First-principles data

CaGaAlSe2S2 (P21), +1.6% biaxial strain in the (010) plane by r2SCAN → static dielectric constant 10
Ba2TlSbO6 (I4/m) by r2SCAN (remark: doubtful) → static dielectric constant 21
SrScAgS3 (Cmcm) by r2SCAN → static dielectric constant 28
Cs3TeO4F (P-43m), +1.5% biaxial strain in the (111) plane by PBEsol → static dielectric constant 9
NaCaLaBr6 (P3) by PBEsol → static dielectric constant 11
ZnCd2C3N6 (C2/m), -1% (010) biaxial strain by r2SCAN → static dielectric constant 12
Ir2As2TeSe (P21) by PBEsol → static dielectric constant 24
Fr2Na3I2Br3 (C2/m) by PBEsol → static dielectric constant 7
fergusonite LaNbO4 (C2/c), +1.6% uniaxial strain along [001] by r2SCAN → static dielectric constant 19; vs measured: unstrained LaNbO4 (C2/c): static permittivity = 19.3 (ceramic, at microwave frequency)
RbBa2TaO5 (Immm), -1.6% (010) biaxial strain by PBEsol (remark: doubtful: two programs disagree under PBEsol) → static dielectric constant 24
BaAgI3 (C2/m) by r2SCAN+D4 → static dielectric constant 8
TiO2-II, [001], [100] shear strain component = +3.6% by PBEsol → static dielectric constant 71; vs measured: unstrained TiO2 (rutile, P42/mnm): static permittivity = 100 (ceramic)
Ca3MgO4 (Cmmm) by PBEsol → static dielectric constant 18; vs measured: Ca3MgO4 (alloy, Fm-3m): static permittivity = 10 (film, 15 nm, capacitance-voltage)
CsScS2 (P63/mmc), at 6 GPa by PBEsol → static dielectric constant 13
Na2LaTlI6 (R3) by r2SCAN+D4 → static dielectric constant 8
Sr4SbCl5 (Immm) by r2SCAN+D3(BJ)-ATM → static dielectric constant 8
KInCl3 (R3) by r2SCAN+D3(BJ)-ATM → static dielectric constant 9
Zn2GeO4 (I-42m) by r2SCAN+D3(BJ)-ATM → static dielectric constant 7; vs measured: Zn2GeO4 (R-3): static permittivity = 7.02 (polycrystal, infrared dispersion analysis)
Li2BeSiTe4 (I-4), at 6 GPa by r2SCAN → static dielectric constant 8
RbNa2SbO4 (I-42m), +3% biaxial strain in the (001) plane by PBEsol → static dielectric constant 7
K2TeS3 (Cc) by PBEsol → static dielectric constant 8
Nb2O5 (C2/m), uniaxial strain ∥ [100]: +1.6% by r2SCAN → static dielectric constant 38; vs measured: unstrained Nb2O5 (amorphous): static permittivity = 40
InGaSb2O8 (P-1) by r2SCAN → static dielectric constant 12
Sr4YSc7O16 (Pm), at 4 GPa by r2SCAN → static dielectric constant 17